First-principles data

We ran r2SCAN meta-GGA on TbGa3 in P63/mmc and found that its formation enthalpy is -0.60 eV atom⁻¹.
When Nb2MoO8 in P1 is calculated with G0W0 with spin-orbit coupling, the calculated E_gap is 3.66 eV.
We ran r2SCAN meta-GGA on MoCa₃O₆ in R-3, #148 and found that its crystal elongation from the Wulff construction is 1, its flatness of the equilibrium crystal shape is 1, its largest {hkl} Wulff area fraction is 41 %, its mean specific surface energy of the Wulff polyhedron is 0.98 J/m², its formation energy at a particle size of 5 nm is -2.847 eV atom⁻¹ and its sphericity of the equilibrium crystal shape is 0.943.
When Ti3AlC2 in P63/mmc is calculated with r2SCAN+rVV10, the magnetic moment per atom is 0.00 μB/atom.
We ran r2SCAN meta-GGA on Ni3Sn in P63/mmc and found that its atomic volume is 12.5 Å³ per atom. As measured, Ni3Sn (P63/mmc) has a volume of 12.89 Å³/atom (diffraction).
We ran DD-r2SCANH with spin-orbit coupling on CuAl5Se8 in F-43m and found that its Eg^dir − Eg (DD-r2SCANH) is 0.00 eV.
When a (010)-oriented surface of Zn₁₅CdSi₈O₃₂ in P1, #1 is calculated with r2SCAN meta-GGA, the surface energy γ is 0.96 J/m².
We ran HSE06 hybrid DFT on Nb₈LuGd₇O₃₂ in C2, #5 and found that its calculated band gap including spin-orbit coupling is 5.24 eV.
We ran r2SCAN+U on HgZn₈Fe₃P₈O₃₂ in P-1, #2 and found that its D_calc is 4.25 g/cm^3 and its energy relative to the most stable decomposition products is 28 meV/atom.
When Ta₃Ge₂ in P4/mbm, #127 is calculated with r2SCAN meta-GGA, the formation enthalpy is -0.33 eV atom⁻¹.
When Cd3ZnO4 in Pmn21 is calculated with r2SCAN meta-GGA, the shear modulus G is 21 GPa and the elastic modulus is 59 GPa.
When a (12-32)-oriented surface of rhombohedral TiBaO₃ is calculated with r2SCAN meta-GGA, the surface energy γ is 1.06 J/m².
When CuNa₂KO₂ in I4mm, #107 is calculated with an optimally tuned hybrid with spin-orbit coupling, the calculated E_gap is 4.37 eV.
When Mo₃Nb₆Ti in P2₁/m, #11 is calculated with r2SCAN meta-GGA (remark: 64% if the elements aren't told apart), the largest {hkl} Wulff area fraction is 21 %.
When a (112)-oriented surface of In₃Pd in Cmcm, #63 is calculated with r2SCAN meta-GGA (remark: perhaps lowered by a distortion), the surface energy γ is 0.64 J/m².
We ran r2SCAN meta-GGA on CaZrV2O8 in I-4 and found that its formation enthalpy is -3.05 eV atom⁻¹.
When a (10-11)-oriented surface of dehydrated dioptase (CuSiO₃) is calculated with r2SCAN meta-GGA, the adsorption energy of the undissociated H₂ molecule with the r²SCAN meta-GGA is -0.22 eV.
When SnAuY in P6₃mc, #186 is calculated with r2SCAN+rVV10, the magnetic moment per atom is 0.00 μB/atom.
When P2Te4O13 in P21/c is calculated with r2SCAN+rVV10, the magnetic moment per atom is 0.00 μB/atom.
When the O(N) defect in InMg₂SbN₄ in Pmn2₁, #31 is calculated with a hydrogen-like model (on r2SCAN's band mass) (remark: a hydrogen-like estimate), the donor ionization energy is 0.03 eV and the deepest defect transition level, from the nearer of the VBM and CBM is 0.03 eV.
When Ga₄GeSb₂Te in I-42m, #121 is calculated with r2SCAN+rVV10, the bulk modulus K is 56 GPa.
We ran r2SCAN meta-GGA on a (001)-oriented surface of GaAu₈K₄ in C2/m, #12 and found that its workfunction is 3.46 eV.
When Nb₃GaO₉ in Pmc2₁, #26 is calculated with r2SCAN meta-GGA, the D_calc is 5.21 g/cm^3, the energy relative to the most stable decomposition products is 90 meV/atom and the cohesive energy per atom is 6.32 eV atom⁻¹.
We ran r2SCAN meta-GGA on the (100) surface of Sc4GeSe3 in I4/mmm and found that its surface energy γ is 0.61 J/m².